Relaxed structures from a DFT study of Ir on Be's site in BeO (P63mc)

They can include metastable forms and reference structures, such as a clean host or a free molecule. Learned potentials proposed many of the starting structures, and made any amorphous part.

A periodic cell (Be51IrO52, charge -2, atomic moments summing to 0.9 μB), relaxed in r2SCAN with forces of up to 0.33 eV/Å left:
104
Lattice="6.7271 6.991 0 -2.6908 9.3213 0 4.0363 2.3303 8.741" pbc="T T T"
Be 1.332 3.841 0.025
Be -0.038 10.857 0.029
Be 2.7 10.857 0.002
Be 1.325 13.17 0.002
Be 4.021 13.225 0.015
Ir -0.02 1.859 0.557
O 5.302 6.114 1.642
O -1.291 8.465 1.641
O 1.477 4.053 1.708
O 0.015 6.218 1.657
O 2.712 6.258 1.661
O 1.348 8.543 1.662
O 4.021 8.537 1.679
O 0.048 10.842 1.699
O 2.714 10.864 1.66
O 5.343 10.983 1.665
O 1.349 13.158 1.661
O 4.022 13.225 1.667
Be 6.824 10.314 2.111
Be 2.693 3.089 2.201
Be 4.002 5.379 2.183
Be 1.385 5.518 2.207
Be 0.019 7.742 2.187
Be 2.685 7.787 2.192
Be 1.38 10.09 2.201
Be 4.071 10.097 2.193
Be 2.699 12.419 2.191
Be 5.37 12.481 2.195
Be 4.023 14.79 2.182
Be 5.245 7.602 2.288
O 6.694 7.997 2.335
Be -1.249 9.97 2.273
O 1.339 5.45 3.849
O 4.008 5.391 3.846
O 0.008 7.739 3.85
O 2.654 7.768 3.845
O 1.392 10.082 3.848
O 4.051 10.086 3.848
O 6.738 10.12 3.777
O 2.697 12.418 3.845
O 5.382 12.437 3.846
O 4.035 14.765 3.837
O 2.697 3.08 3.855
O 5.206 7.688 3.961
Be 6.72 8.464 3.975
O 5.532 17.012 3.95
Be 1.341 3.868 4.361
Be 4.026 3.855 4.393
Be 2.672 6.215 4.367
Be 5.359 6.183 4.407
Be 1.335 8.535 4.386
Be 3.987 8.534 4.43
Be 0.046 10.849 4.415
Be 2.713 10.861 4.382
Be 5.398 10.858 4.364
Be 4.039 13.208 4.376
Be 6.728 13.196 4.388
Be 5.401 15.508 4.418
O 4.028 3.869 6.032
O 2.657 6.228 5.977
O 5.409 6.189 6.006
O 1.331 8.537 6.032
O 6.728 8.534 6.032
O 2.693 10.853 6.011
O 5.377 10.866 6.014
O 8.051 10.878 5.984
O 4.042 13.195 6.005
O 6.718 13.197 6.03
O 5.382 15.495 6.047
O 6.749 17.833 6.022
O 4.009 8.541 6.059
Be 4.027 5.457 6.49
Be 8.046 7.761 6.542
Be 6.726 10.059 6.546
Be 8.068 12.411 6.544
Be 2.654 3.07 6.565
Be 2.676 7.765 6.579
Be 5.408 7.765 6.551
Be 1.342 10.095 6.573
Be 4.037 10.089 6.574
Be 2.694 12.412 6.575
Be 5.375 12.414 6.571
Be 4.031 14.735 6.572
Be 6.722 14.746 6.577
O 4.009 5.745 7.994
O 9.149 9.908 8.078
O 2.855 12.312 8.132
O 6.73 5.408 8.209
O 8.028 7.686 8.206
O 2.649 7.821 8.215
O 5.398 7.79 8.214
O 4.047 10.068 8.206
O 6.678 10.105 8.209
O 5.412 12.424 8.215
O 8.067 12.426 8.19
O 6.729 14.744 8.222
O 8.057 17.087 8.213
Be 4.048 8.532 8.728
Be 6.723 8.548 8.722
Be 9.36 8.518 8.72
Be 8.087 10.843 8.725
Be 2.697 10.867 8.734
Be 5.372 10.87 8.736
Be 9.406 13.228 8.716

A periodic cell (Be51IrO52, charge -2, atomic moments summing to 0.9 μB), relaxed in r2SCAN with forces of up to 0.16 eV/Å left:
104
Lattice="6.7271 6.991 0 -2.6908 9.3213 0 4.0363 2.3303 8.741" pbc="T T T"
Be 1.445 3.997 0.01
Be 5.338 6.083 0.012
Be 4.163 8.639 0.001
Be 5.387 10.753 0.005
O 0.004 6.216 1.65
O -1.35 8.546 1.643
O 1.331 8.553 1.648
O -0.012 10.872 1.649
O 4.027 13.216 1.649
O 1.364 3.911 1.665
O 4.028 3.873 1.66
O 2.704 6.236 1.657
O 5.372 6.198 1.664
O 4.009 8.559 1.69
O 2.682 10.887 1.657
O 5.368 10.907 1.691
O 6.731 8.549 1.947
Be 2.677 3.098 2.184
Be 4.03 5.439 2.186
Be 1.353 5.455 2.18
Be -0.006 7.773 2.165
Be 2.687 7.787 2.177
Be 5.378 7.785 2.197
Be -1.355 10.099 2.2
Be 1.337 10.102 2.168
Be 4.04 10.105 2.188
Be 6.72 10.105 2.198
Be 2.691 12.43 2.18
Be 5.38 12.437 2.173
Be 4.036 14.77 2.173
O 2.685 3.102 3.829
O 4.033 5.438 3.828
O 1.348 5.453 3.827
O 0.001 7.77 3.822
O 2.683 7.776 3.837
O 1.35 10.094 3.814
O 4.041 10.101 3.843
O 2.698 12.427 3.819
O 5.382 12.443 3.828
O 4.042 14.765 3.816
O 8.095 7.749 3.866
O 5.355 7.761 3.875
O 6.727 10.141 3.88
Be 1.343 3.9 4.379
Be 4.037 3.88 4.356
Be 2.689 6.224 4.368
Be 5.389 6.222 4.365
Be 1.343 8.544 4.365
Be 4.034 8.544 4.386
Be 6.73 8.556 4.353
Be 0.005 10.862 4.365
Be 2.693 10.866 4.357
Be 5.381 10.89 4.383
Be 4.042 13.216 4.355
Be 6.724 13.213 4.362
Be 5.386 15.534 4.373
O 4.068 3.867 5.959
O 2.683 6.233 5.992
O 5.43 6.233 5.977
O 1.34 8.538 6.007
O 4.043 8.54 6.03
O 6.75 8.565 6.016
O 2.689 10.836 5.977
O 5.369 10.889 6.026
O 8.066 10.901 6.002
O 4.057 13.22 5.975
O 6.718 13.219 5.992
O 5.386 15.524 6.009
O 6.739 17.826 5.975
Be 1.345 10.093 6.545
Be 2.731 12.397 6.54
Be 4.037 14.752 6.545
Be 4.055 5.508 6.558
Be 2.689 7.77 6.585
Be 5.412 7.787 6.568
Be 8.076 7.755 6.561
Be 4.034 10.093 6.572
Be 6.731 10.124 6.583
Be 9.372 10.06 6.558
Be 5.38 12.441 6.564
Be 8.07 12.448 6.561
Be 6.725 14.757 6.553
O 4.18 5.984 8.084
O 9.029 9.712 8.086
O 2.985 12.236 8.067
O 6.73 5.414 8.194
O 8.019 7.644 8.208
O 2.651 7.832 8.204
O 5.472 7.883 8.209
O 4.052 10.048 8.207
O 6.679 10.154 8.204
O 5.412 12.454 8.205
O 7.954 12.537 8.158
O 6.71 14.779 8.203
O 8.065 17.073 8.192
Ir 3.719 4.076 8.528
Be 4.045 8.528 8.719
Be 6.772 8.621 8.724
Be 2.707 10.866 8.712
Be 5.374 10.887 8.719
Be 4.018 13.174 8.716
Be 6.696 13.236 8.734
Be 5.358 15.489 8.738
Be 8.073 15.536 8.728

A periodic cell (Be51IrO52, charge -1, atomic moments summing to 1.8 μB), relaxed in r2SCAN with forces of up to 0.18 eV/Å left:
104
Lattice="6.7271 6.991 0 -2.6908 9.3213 0 4.0363 2.3303 8.741" pbc="T T T"
Be 1.394 3.973 0.008
Be 5.341 6.143 0.012
Be 2.728 6.246 0.001
Be -1.32 8.467 0.006
Be 4.041 8.529 0
Be -0.001 10.829 0.002
Be 2.702 10.864 0.003
Be 5.342 10.979 0.011
Be 1.329 13.16 0.004
Be 3.999 13.232 0.01
O 1.357 3.893 1.665
O 4.03 3.858 1.663
O 0.003 6.197 1.656
O 2.705 6.216 1.664
O 5.373 6.19 1.671
O -1.341 8.514 1.664
O 1.341 8.532 1.655
O 4.039 8.535 1.665
O -0.002 10.85 1.664
O 2.697 10.863 1.659
O 5.375 10.89 1.668
O 4.022 13.201 1.666
O 6.729 8.496 1.978
Be 2.68 3.083 2.19
Be 1.351 5.435 2.189
Be 4.034 5.418 2.194
Be 0.002 7.749 2.188
Be 5.373 7.744 2.238
Be 2.695 7.767 2.186
Be -1.34 10.064 2.237
Be 1.347 10.083 2.182
Be 4.048 10.085 2.189
Be 6.728 10.074 2.206
Be 2.688 12.413 2.194
Be 5.38 12.428 2.196
Be 4.034 14.752 2.193
O 2.684 3.087 3.84
O 1.344 5.433 3.831
O 4.032 5.419 3.842
O 0.003 7.748 3.84
O 2.687 7.766 3.835
O 1.352 10.079 3.826
O 4.046 10.082 3.84
O 2.691 12.411 3.839
O 5.38 12.423 3.842
O 4.04 14.747 3.836
O 5.351 7.742 3.891
O 8.101 7.728 3.889
O 6.726 10.119 3.881
Be 1.342 3.882 4.378
Be 4.031 3.864 4.372
Be 2.68 6.213 4.356
Be 5.388 6.201 4.375
Be 1.342 8.533 4.372
Be 4.031 8.53 4.394
Be 6.732 8.536 4.364
Be 0.008 10.848 4.378
Be 2.694 10.848 4.362
Be 5.382 10.87 4.389
Be 4.037 13.197 4.369
Be 6.727 13.193 4.376
Be 5.388 15.513 4.391
O 4.038 3.864 6.006
O 2.662 6.231 5.979
O 5.42 6.217 5.994
O 1.333 8.534 6.016
O 4.036 8.526 6.039
O 6.744 8.547 6.026
O 2.689 10.826 5.988
O 5.37 10.869 6.035
O 8.065 10.884 6.011
O 4.05 13.195 6.002
O 6.725 13.196 6.02
O 5.384 15.508 6.03
O 6.733 17.827 5.999
Be 4.038 5.534 6.508
Be 2.733 12.372 6.542
Be 2.647 3.058 6.551
Be 8.075 7.743 6.565
Be 2.675 7.776 6.572
Be 5.407 7.775 6.571
Be 1.34 10.085 6.556
Be 4.036 10.076 6.574
Be 6.728 10.1 6.57
Be 5.386 12.419 6.572
Be 8.078 12.426 6.553
Be 4.036 14.737 6.558
Be 6.725 14.744 6.563
O 4.037 6.027 8.049
O 9.129 9.849 8.118
O 2.968 12.175 8.11
O 6.725 5.413 8.203
O 8.045 7.678 8.216
O 2.615 7.868 8.218
O 5.464 7.852 8.217
O 4.064 10.029 8.216
O 6.698 10.122 8.214
O 5.435 12.425 8.215
O 8.08 12.447 8.199
O 6.719 14.745 8.215
O 8.051 17.085 8.208
Ir 4.033 4.107 8.598
Be 4.054 8.526 8.736
Be 5.374 10.865 8.736

A periodic cell (Be51IrO52, charge -3), relaxed in r2SCAN with forces of up to 0.41 eV/Å left:
104
Lattice="6.7271 6.991 0 -2.6908 9.3213 0 4.0363 2.3303 8.741" pbc="T T T"
Be 1.319 3.745 0.022
Be 5.438 6.284 0.011
Be 2.697 10.858 0.005
Be -1.475 8.683 0.057
Be -0.193 10.911 0.063
Ir 0.34 1.371 0.193
O 1.363 3.892 1.704
O 4.042 3.878 1.657
O 0.022 6.176 1.665
O 2.7 6.211 1.663
O 5.361 6.198 1.692
O 1.349 8.52 1.669
O 3.998 8.534 1.655
O 2.735 10.863 1.665
O 5.378 10.908 1.656
O 4.024 13.205 1.657
O -1.291 8.417 1.753
O 0.137 10.88 1.751
Be -1.362 10.101 1.978
O 6.536 8.65 2.143
Be 2.701 3.081 2.203
Be 1.361 5.426 2.183
Be 4.036 5.422 2.18
Be 0.023 7.724 2.208
Be 2.682 7.761 2.18
Be 1.387 10.072 2.195
Be 4.07 10.083 2.177
Be 2.693 12.416 2.171
Be 5.384 12.438 2.172
Be 4.047 14.768 2.193
Be 5.312 7.754 2.258
Be 6.708 10.157 2.26
O 1.349 5.449 3.838
O 4.023 5.421 3.834
O 2.688 7.763 3.841
O 1.363 10.059 3.834
O 4.061 10.078 3.83
O 2.691 12.415 3.818
O 5.386 12.434 3.822
O 4.026 14.766 3.831
O 2.683 3.104 3.851
O 0.018 7.743 3.868
O 5.313 7.724 3.933
O 8.086 7.751 3.885
O 6.722 10.173 3.936
Be 6.729 8.54 4.326
Be 2.695 10.831 4.329
Be 4.055 13.223 4.327
Be 1.344 3.903 4.395
Be 4.02 3.875 4.357
Be 2.684 6.215 4.367
Be 5.372 6.196 4.394
Be 1.346 8.527 4.384
Be 4.025 8.532 4.419
Be -0.009 10.846 4.351
Be 5.372 10.891 4.412
Be 6.728 13.198 4.389
Be 5.388 15.55 4.362
O 2.676 10.8 5.915
O 4.087 13.244 5.912
O 4.027 3.885 5.971
O 2.662 6.225 5.982
O 5.406 6.203 6.007
O 1.338 8.523 6.02
O 6.727 8.55 6.035
O 9.428 8.524 5.988
O 5.346 10.885 6.046
O 8.051 10.903 6.007
O 6.722 13.2 6.028
O 5.397 15.534 6.02
O 4.025 8.53 6.054
Be 2.735 12.398 6.37
Be 1.342 10.091 6.539
Be 4.051 14.75 6.546
Be 2.663 3.09 6.551
Be 4.034 5.461 6.553
Be 2.683 7.76 6.585
Be 5.392 7.752 6.596
Be 8.08 7.771 6.572
Be 4.005 10.099 6.615
Be 6.71 10.1 6.574
Be 5.356 12.435 6.611
Be 8.071 12.429 6.564
Be 6.722 14.751 6.567
O 3.114 12.18 7.792
O 3.989 5.791 8.054
O 9.094 9.957 8.06
O 6.773 5.444 8.172
O 8.067 7.723 8.216
O 2.645 7.816 8.22
O 5.422 7.775 8.226
O 4.056 10.026 8.232
O 6.664 10.098 8.214
O 5.464 12.415 8.229
O 8.082 12.435 8.203
O 6.731 14.747 8.214
O 8.047 17.053 8.169
Be 4.057 8.526 8.738
Be 6.737 8.534 8.727
Be 5.342 10.872 8.735
Be 8.042 10.859 8.722
Be 9.418 13.228 8.731
Be 5.378 15.526 8.731
Be 8.06 15.556 8.737

A periodic cell (Be51IrO52, charge -3), relaxed in r2SCAN with forces of up to 0.36 eV/Å left:
104
Lattice="6.7271 6.991 0 -2.6908 9.3213 0 4.0363 2.3303 8.741" pbc="T T T"
Be 1.289 3.73 0.043
Be 4.041 13.214 -0.001
Be 5.453 10.705 0.054
Be -0.3 10.974 0.066
Ir 0.03 1.92 0.178
O 5.354 6.194 1.648
O -1.32 8.521 1.645
O 4.043 3.87 1.656
O 0.004 6.228 1.663
O 2.708 6.253 1.661
O 1.34 8.554 1.652
O 4.025 8.557 1.675
O 0.007 10.871 1.71
O 2.691 10.88 1.657
O 5.305 10.983 1.747
O 4.019 13.238 1.658
O 1.432 3.994 1.753
Be 6.729 10.079 1.976
O 6.725 8.339 2.126
Be 2.68 3.116 2.212
Be 4.025 5.426 2.166
Be 1.355 5.478 2.195
Be 5.338 7.729 2.247
Be 0.009 7.765 2.171
Be 2.691 7.797 2.169
Be 1.347 10.107 2.164
Be 4.049 10.116 2.201
Be 2.697 12.429 2.174
Be 5.374 12.469 2.202
Be 4.036 14.784 2.162
Be -1.315 10.046 2.263
O 4.026 5.423 3.819
O 1.329 5.463 3.835
O 0.009 7.765 3.836
O 2.675 7.784 3.821
O 1.361 10.09 3.826
O 2.699 12.423 3.824
O 4.051 14.768 3.806
O 2.694 3.094 3.856
O 5.305 7.742 3.908
O 8.135 7.725 3.93
O 4.036 10.089 3.854
O 6.721 10.121 3.893
O 5.382 12.455 3.856
Be 2.66 6.23 4.328
Be 5.395 6.214 4.347
Be 6.723 8.552 4.322
Be 1.318 3.888 4.356
Be 4.031 3.865 4.363
Be 1.346 8.544 4.375
Be 4.018 8.536 4.407
Be 0.019 10.858 4.392
Be 2.699 10.856 4.36
Be 5.397 10.874 4.373
Be 4.044 13.216 4.362
Be 6.723 13.211 4.385
Be 5.399 15.524 4.398
O 2.632 6.237 5.911
O 5.455 6.212 5.926
O 4.04 3.867 5.979
O 1.34 8.538 6.018
O 4.031 8.522 6.04
O 6.738 8.544 6.024
O 2.687 10.825 5.97
O 5.365 10.875 6.03
O 8.059 10.896 5.992
O 4.052 13.215 5.975
O 6.719 13.213 6.018
O 5.401 15.516 6.026
O 6.744 17.836 6.004
Be 4.04 5.485 6.376
Be 2.726 12.392 6.531
Be 8.073 12.433 6.543
Be 4.045 14.748 6.548
Be 2.661 3.09 6.555
Be 2.691 7.743 6.601
Be 5.398 7.742 6.589
Be 8.072 7.761 6.562
Be 1.348 10.091 6.558
Be 4.037 10.079 6.576
Be 6.727 10.1 6.569
Be 5.37 12.429 6.603
Be 6.733 14.751 6.571
O 4.027 5.925 7.791
O 2.988 12.18 8.024
O 9.128 9.903 8.068
O 6.767 5.449 8.166
O 8.049 7.701 8.206
O 2.652 7.844 8.219
O 5.426 7.815 8.22
O 4.068 10.03 8.207
O 6.685 10.108 8.209
O 5.46 12.419 8.204
O 8.064 12.44 8.175
O 6.735 14.76 8.211
O 8.059 17.092 8.2
Be 4.051 8.508 8.725
Be 9.386 8.537 8.716
Be 6.725 8.556 8.727
Be 2.723 10.843 8.711
Be 5.374 10.896 8.714
Be 8.112 10.882 8.729
Be 6.733 13.191 8.725
Be 5.37 15.508 8.731

A periodic cell (Be51IrO52, charge -2, atomic moments summing to 0.9 μB), relaxed in r2SCAN with forces of up to 0.14 eV/Å left:
104
Lattice="6.7271 6.991 0 -2.6908 9.3213 0 4.0363 2.3303 8.741" pbc="T T T"
Be 1.354 3.726 0.011
Be -1.304 8.399 0.017
Be -0.126 10.932 0.016
Be 5.284 10.971 0.025
Be 1.383 13.21 0.005
Be 4.002 13.243 0.008
O 1.361 3.894 1.698
O 4.048 3.881 1.671
O 0.002 6.188 1.665
O 2.702 6.217 1.66
O 5.38 6.219 1.663
O -1.34 8.513 1.671
O 1.338 8.534 1.657
O 4.031 8.543 1.658
O 0.027 10.865 1.697
O 2.701 10.872 1.664
O 5.363 10.889 1.677
O 4.026 13.213 1.67
O 6.714 8.542 1.959
Be 2.688 3.095 2.195
Be 1.355 5.428 2.181
Be 4.041 5.438 2.185
Be 0.004 7.749 2.187
Be 2.691 7.768 2.176
Be 5.378 7.769 2.216
Be -1.35 10.099 2.198
Be 1.348 10.089 2.177
Be 4.043 10.086 2.192
Be 6.73 10.094 2.212
Be 2.691 12.422 2.195
Be 5.378 12.428 2.198
Be 4.03 14.768 2.194
O 2.682 3.096 3.841
O 1.341 5.441 3.832
O 4.031 5.43 3.835
O 0.002 7.752 3.838
O 2.685 7.767 3.831
O 1.351 10.08 3.828
O 4.042 10.081 3.842
O 2.692 12.415 3.837
O 5.376 12.428 3.845
O 4.033 14.756 3.84
O 5.351 7.745 3.886
O 8.094 7.741 3.879
O 6.715 10.126 3.889
Be 1.335 3.89 4.379
Be 4.025 3.872 4.366
Be 2.679 6.213 4.362
Be 5.377 6.205 4.391
Be 1.342 8.536 4.371
Be 4.03 8.527 4.396
Be 6.727 8.54 4.364
Be 2.689 10.849 4.363
Be 0.003 10.857 4.373
Be 5.374 10.873 4.399
Be 4.034 13.204 4.378
Be 6.725 13.198 4.38
Be 5.387 15.529 4.384
O 4.006 3.861 5.972
O 2.65 6.228 5.977
O 5.401 6.206 6.014
O 1.333 8.536 6.011
O 4.031 8.514 6.035
O 6.734 8.543 6.028
O 9.421 8.515 5.996
O 2.684 10.815 5.974
O 5.356 10.868 6.039
O 8.041 10.894 6
O 4.051 13.202 6
O 6.718 13.205 6.019
O 5.395 15.526 6.011
Be 4.023 5.492 6.57
Be 5.399 7.748 6.595
Be 2.671 7.766 6.577
Be 8.077 7.758 6.57
Be 1.337 10.093 6.552
Be 4.03 10.061 6.587
Be 6.716 10.097 6.577
Be 9.368 10.073 6.558
Be 2.741 12.37 6.556
Be 5.377 12.425 6.599
Be 8.066 12.428 6.557
Be 4.049 14.748 6.574
Be 6.723 14.753 6.564
O 3.89 5.957 8.1
O 9.102 9.933 8.089
O 3.088 12.023 8.08
O 6.871 5.483 8.173
O 8.072 7.723 8.213
O 5.448 7.774 8.216
O 2.605 7.867 8.22
O 4.086 9.956 8.222
O 6.67 10.103 8.215
O 5.456 12.424 8.215
O 8.059 12.438 8.204
O 6.749 14.758 8.214
O 8.048 17.09 8.202
Ir 4.361 4.048 8.535
Be 4.073 8.462 8.736
Be 6.737 8.54 8.729
Be 9.393 8.567 8.728
Be 5.358 10.871 8.729
Be 8.049 10.859 8.724
Be 6.722 13.198 8.74

A periodic cell (Be111IrO112, charge +1, atomic moments summing to 1.8 μB), relaxed in r2SCAN with forces of up to 0.25 eV/Å left:
224
Lattice="-1.3454 11.6517 -4.3705 -9.4179 6.991 4.3705 9.4179 -2.3303 8.741" pbc="T T T"
O -1.348 8.547 -2.718
O -2.701 10.865 -2.717
O 0.008 10.866 -2.717
O -4.049 13.201 -2.715
Be -1.347 10.093 -2.177
Be -2.727 12.407 -2.153
O -0.001 3.514 -0.6
O -1.385 5.519 -0.529
O -2.701 7.793 -0.532
O 0.001 7.795 -0.531
O -4.042 10.102 -0.53
O -1.348 10.107 -0.533
O 1.346 10.104 -0.532
O -5.379 12.423 -0.531
O -2.698 12.426 -0.525
O -6.709 14.737 -0.534
Ir -0.001 1.555 -0.248
Be -1.408 4.004 0.025
Be -2.717 6.257 0.008
Be -0.001 6.258 0.004
Be -4.037 8.554 0.003
Be -1.348 8.558 0.004
Be 1.351 8.556 0.005
Be -5.378 10.877 0.005
Be -2.693 10.873 0.009
Be -0.002 10.872 0.009
Be -6.718 13.199 0.002
Be -4.039 13.205 0.01
Be -1.346 13.203 0.007
Be -8.048 15.491 0.008
Be -5.372 15.527 0.003
Be -9.344 17.75 0.023
O -6.694 8.553 1.635
O -8.049 10.901 1.636
O 2.672 10.88 1.648
O -1.347 13.206 1.649
O -4.035 3.881 1.653
O -1.35 3.897 1.657
O 1.349 3.895 1.657
O -5.378 6.211 1.659
O -2.692 6.223 1.66
O 0.001 6.221 1.655
O 2.694 6.219 1.661
O -1.341 8.55 1.653
O 1.343 8.548 1.655
O 4.032 8.545 1.66
O -4.021 8.551 1.652
O -5.376 10.879 1.657
O -2.69 10.877 1.654
O -0.006 10.877 1.653
O -9.418 13.21 1.661
O -6.713 13.216 1.651
O -4.032 13.207 1.654
O -8.064 15.528 1.659
O -5.373 15.538 1.652
O -0.001 1.555 1.752
Be 1.381 0.755 2.218
Be -2.695 3.108 2.194
Be -0.001 3.15 2.218
Be 2.695 3.106 2.194
Be -4.028 5.435 2.19
Be 4.031 5.428 2.19
Be -1.346 5.457 2.199
Be 1.347 5.455 2.199
Be -5.338 7.766 2.187
Be -2.678 7.775 2.192
Be 0 7.775 2.191
Be 2.682 7.768 2.192
Be -6.714 10.107 2.183
Be -4.029 10.102 2.191
Be -1.347 10.101 2.19
Be 1.331 10.099 2.189
Be 3.991 10.097 2.188
Be -5.374 12.433 2.19
Be -2.69 12.428 2.189
Be -0.004 12.428 2.188
Be -8.052 12.469 2.189
Be -9.416 14.768 2.191
Be -6.714 14.766 2.191
Be -4.036 14.757 2.189
Be -8.058 17.079 2.195
O 1.351 0.773 3.846
O 4.037 0.778 3.841
O -2.683 3.102 3.839
O 0 3.112 3.848
O 2.685 3.099 3.839
O 5.378 3.103 3.839
O -6.674 5.361 3.839
O -4.012 5.425 3.839
O -1.338 5.436 3.846
O 1.34 5.433 3.846
O 4.018 5.411 3.841
O -7.722 7.564 3.769
O 5.33 7.693 3.837
O -5.292 7.76 3.839
O -2.665 7.768 3.843
O 0 7.765 3.845
O 2.67 7.756 3.843
O 6.376 9.895 3.77
O -6.733 10.096 3.839
O -4.031 10.101 3.841
O -1.35 10.099 3.84
O 1.315 10.097 3.84
O 3.945 10.091 3.839
O -5.375 12.431 3.84
O -2.688 12.428 3.838
O -0.005 12.429 3.837
O -8.033 12.512 3.842
O -6.712 14.784 3.842
O -4.035 14.759 3.837
Be 4.033 -0.774 4.372
Be 2.693 1.552 4.38
Be 5.377 1.556 4.375
Be -1.347 3.885 4.38
Be 1.348 3.883 4.38
Be 4.029 3.87 4.376
Be -5.344 6.194 4.373
Be -2.678 6.215 4.374
Be 0.001 6.216 4.376
Be 2.683 6.205 4.375
Be 5.355 6.171 4.377
Be 6.654 8.43 4.393
Be -6.593 8.538 4.395
Be -3.989 8.548 4.379
Be -1.336 8.547 4.374
Be 1.335 8.544 4.374
Be 4.001 8.524 4.373
Be -5.365 10.883 4.375
Be -2.688 10.877 4.374
Be -0.014 10.876 4.374
Be 2.639 10.875 4.377
Be 5.246 10.868 4.394
Be -8.011 10.996 4.396
Be -6.699 13.247 4.38
Be -4.031 13.201 4.37
Be -1.346 13.198 4.373
Be 1.339 13.201 4.37
Be -5.375 15.545 4.375
Be -2.69 15.511 4.363
O 6.692 -0.769 6.005
O 2.685 1.554 6.025
O 5.374 1.556 6.028
O -1.344 3.887 6.03
O 1.344 3.886 6.03
O 4.028 3.88 6.026
O 6.713 3.895 6.021
O -5.374 6.212 6.024
O -2.683 6.214 6.03
O 0 6.213 6.039
O 2.684 6.209 6.03
O 5.37 6.207 6.027
O -6.715 8.539 6.025
O -4.026 8.544 6.028
O -1.339 8.542 6.031
O 1.34 8.54 6.031
O 4.031 8.541 6.022
O -5.384 10.868 6.023
O -2.691 10.87 6.024
O -0.005 10.871 6.025
O 2.68 10.869 6.027
O -4.042 13.187 6.019
O -1.346 13.197 6.027
O 1.349 13.187 6.019
O -2.701 15.502 6.004
Be 4.026 0.779 6.559
Be 6.713 0.784 6.553
Be 0 3.102 6.556
Be 2.69 3.103 6.559
Be 5.372 3.111 6.559
Be 8.052 3.148 6.559
Be -4.03 5.435 6.558
Be -1.348 5.435 6.553
Be 1.348 5.433 6.553
Be 4.031 5.43 6.561
Be 6.718 5.445 6.559
Be -5.363 7.762 6.567
Be -2.686 7.77 6.559
Be -0.001 7.772 6.553
Be 2.688 7.766 6.556
Be 5.366 7.755 6.566
Be -4.033 10.096 6.56
Be -1.347 10.099 6.558
Be 1.337 10.097 6.561
Be 4.018 10.09 6.566
Be -2.693 12.419 6.558
Be 0 12.418 6.558
Be 2.693 12.417 6.558
Be -4.061 14.722 6.556
Be -1.346 14.742 6.552
O 4.028 0.778 8.21
O 6.729 0.775 8.211
O 0 3.101 8.203
O 2.69 3.106 8.207
O 5.374 3.112 8.212
O -4.034 5.443 8.207
O -1.336 5.442 8.24
O 1.335 5.441 8.24
O 4.034 5.437 8.21
O -2.693 7.771 8.207
O -0.001 7.756 8.241
O 2.693 7.769 8.205
O -1.348 10.098 8.209
O 1.345 10.097 8.21
O -2.695 12.421 8.21
O 0.002 12.418 8.212
O -1.345 14.761 8.209
Be 0 6.214 8.645
Be 5.362 1.563 8.745
Be 1.345 3.859 8.734
Be 4.032 3.884 8.745
Be -2.709 6.228 8.734
Be 2.709 6.224 8.734
Be -1.365 8.558 8.736
Be 1.363 8.556 8.735
Be -2.697 10.873 8.742
Be -0.002 10.87 8.746
Be -1.346 13.183 8.744
O 1.356 3.85 10.375
O -1.369 8.571 10.378
O 0 6.214 10.673
Be 2.715 3.069 10.928
Be -1.48 5.36 10.883
Be 1.479 5.359 10.883
Be 0 7.923 10.885
